Calculations on Hf2Cu6C in Fm-3m, no. 225 with GGA-PBEsol yield an average volume per atom of 12.9 Å^3/atom. Calculations on cubic Ba2BiTaO6 in Fm-3m, no. 225 with HSE06 yield a calculated band-gap energy of 3.65 eV. Experimentally, Ba2BiTaO6 (R-3) has a band gap of 3.2 eV (film, 40 nm, optical absorption). With GGA-PBEsol, we obtain for RbSbV2O6 in I-42m, no. 121 a density of states within about 0.2 eV of the Fermi energy of 0.421 states/eV per atom, a spin polarisation near the Fermi level of -1.39 % and a highest spin moment of any atom of 0.246 Bohr magnetons. With r2SCAN+D3(BJ), we obtain for Lu2SeO5 in Aem2, no. 39 a harmonic mean of the directional hole effective masses of 1.936 mₑ.